DFT results

GGA-PBE gives Zn5S2Se2Te [#160] an atomic volume of 23.3 Å3/atom.
GGA-PBE predicts that AlInN2 [#156] has an atomic volume of 13.2 Å3/atom.
PET-OMat-S (machine-learned potential) gives InAl4P5 [#8] an atomic volume of 21.9 Å3/atom.
GGA-PBE predicts that Cs3HBr2 [P-6m2] has an atomic volume of 45.3 Å3/atom.
MACE-MPA-0+D3(BJ) (machine-learned potential) predicts that LuScO2Br2 [#99] has an atomic volume of 18.4 Å3/atom.
r²SCAN predicts that Al2AsP [P-4m2] has an atomic volume of 21.6 Å3/atom.
GGA-PBE predicts that trigonal LiNbO3 has an atomic volume of 10.9 Å3/atom. As measured, it has a volume of 10.62 Å³/atom (293 K, diffraction).
GGA-PBEsol gives Nb2TiVO8 [#8] an atomic volume of 12.7 Å3/atom.
GGA-PBEsol predicts that HfZrCN [#156] has an atomic volume of 12.1 Å3/atom.
MACE-MPA-0 (machine-learned potential) gives CeFeCoGe2 [#119] an atomic volume of 16.5 Å3/atom.
rev-vdW-DF2 gives MgPbO2 [P4mm] an atomic volume of 17.5 Å3/atom.
r²SCAN gives NiRuAl2 [#123] an atomic volume of 12.5 Å3/atom.
PET-MAD-S 1.6+D3(BJ) (machine-learned potential) gives beta-WSi2 an atomic volume of 13.1 Å3/atom. As measured, WSi2 (I4/mmm) has a volume of 13.48 Å³/atom (diffraction).
GGA-PBEsol predicts that PbSiGe2 [#115] has an atomic volume of 26.2 Å3/atom.
GGA-PBEsol gives Ga2NP [#31] an atomic volume of 15.3 Å3/atom.
PET-OMat-S (machine-learned potential) predicts that RhGe [Pnma] has an atomic volume of 15.5 Å3/atom. Measurements on it find a volume of 15.01 Å³/atom (diffraction).
MACE-MPA-0 (machine-learned potential) gives Fe2O3 [R-3c] an atomic volume of 10.9 Å3/atom. Measurements on it find a volume of 10.09 Å³/atom (diffraction).
MACE-MPA-0+D3(BJ) (machine-learned potential) predicts that InAlAs2 [#156] has an atomic volume of 25.5 Å3/atom.
GGA-PBEsol predicts that TaV2C3 [#190] has an atomic volume of 9.9 Å3/atom.
SevenNet-l3i5+D3(BJ) (machine-learned potential) predicts that WV2MoO10 [#81] (remark: doubtful: it relaxed to a cell whose proportions differ from the given one's by over 8%) has an atomic volume of 13.1 Å3/atom.
LAK gives InAs an atomic volume of 30.1 Å3/atom. When it is measured, the volume is 27.79 Å³/atom (diffraction).
PET-OMat-S (machine-learned potential) predicts that NaFeO2 [R-3m] has an atomic volume of 11.0 Å3/atom. Experiment gives NaFeO2 (Pna21) a volume of 13.60 Å³/atom (diffraction).
PET-MAD-S 1.6 (machine-learned potential) predicts that Ni2AuBi [#225] has an atomic volume of 15.8 Å3/atom.
RPBE gives Co3Cu [#221] an atomic volume of 11.5 Å3/atom.